DFT (PBEsol) gives Sn2Ni2Cu3Ag in #6 a lattice constant a of 5.354 Å, a lattice constant b of 4.322 Å and a lattice constant c of 5.466 Å. r2SCAN meta-GGA gives In3P2As in #164 a lattice constant a of 3.919 Å and a lattice constant c of 9.693 Å. DFT (PBEsol) predicts that P at the C position (PC) (site 1 of 5) in 15R-SiC (1 of 20 replaced) has a lattice constant a of 3.109 Å, a lattice constant c of 38.16 Å, a mean distance from the doped site to its 4 nearest neighbours of 2.160 Å and a change in volume per atom of 2.885 %. DFT (PBE) gives VNbO5 in #1 a lattice constant a of 3.726 Å, a lattice constant b of 4.099 Å and a lattice constant c of 6.463 Å. DFT-LDA predicts that Zn at the Al position (ZnAl) (site 2 of 4) in Al4InAs4Sb in #44 (1 of 12 replaced) has a lattice constant a of 4.043 Å, a lattice constant b of 4.112 Å, a lattice constant c of 29.45 Å, a mean distance from the doped site to its 4 nearest neighbours of 2.518 Å and a change in volume per atom of -0.514 %. DFT (PBEsol) predicts that ZnCdMg2O4 in #6 (+0.8% biaxial strain in the (001) plane, indexed on the ordered cell) has a lattice constant a of 5.369 Å, a lattice constant b of 3.351 Å and a lattice constant c of 5.749 Å. r2SCAN meta-GGA gives CrVO4-type VFeO4 (remark: not the ground state) a lattice constant a of 5.627 Å, a lattice constant b of 8.251 Å, a lattice constant c of 6.126 Å, a density of 3.988 g/cm³, a mean distance to the nearest neighbour of 1.755 Å and a mean distance from V to its 4 nearest neighbours of 1.723 Å. As measured, it has a = 5.628, b = 8.272, c = 6.112 Å (on the paper's own axes). As measured, VFeO4 (phase not stated) has a density of 3.65 g/cm³ (crystalline phase). DFT (PBE) predicts that As at the Te position (AsTe) (next to 3 Cd and 1 Zn) in ordered Cd0.5Zn0.5Te in #156 (As doping level: 12.5%) has a lattice constant a of 4.428 Å, a lattice constant c of 7.427 Å, a mean distance from the doped site to its 4 nearest neighbours of 2.575 Å and a change in volume per atom of -3.154 %. r2SCAN meta-GGA predicts that α-SnS in #62 has a lattice constant a of 11.38 Å, a lattice constant b of 3.956 Å and a lattice constant c of 4.549 Å. In experiments on it, a = 11.19, b = 3.98, c = 4.33 Å (295 K, synchrotron powder XRD, on the paper's own axes). DFT (PBEsol) predicts that Sn at the Si position (SnSi) in NiSiAs in #216 (1 of 8 replaced) has a lattice constant a of 5.682 Å, a mean distance from the doped site to its 4 nearest neighbours of 2.578 Å and a change in volume per atom of 2.942 %. DFT (PBEsol) predicts that an isolated sheet of Bi2Sb2SeTe5 has a lattice constant a of 4.249 Å, a lattice constant b of 7.370 Å and a height between the outermost atoms of 7.463 Å. DFT (PBEsol) gives BiAuPb3Ag3 in #25 a lattice constant a of 4.643 Å, a lattice constant b of 8.610 Å, a lattice constant c of 4.719 Å, a density of 11.89 g/cm³, a mean distance to the nearest neighbour of 2.965 Å and a mean distance from Bi to its 6 nearest neighbours of 3.294 Å.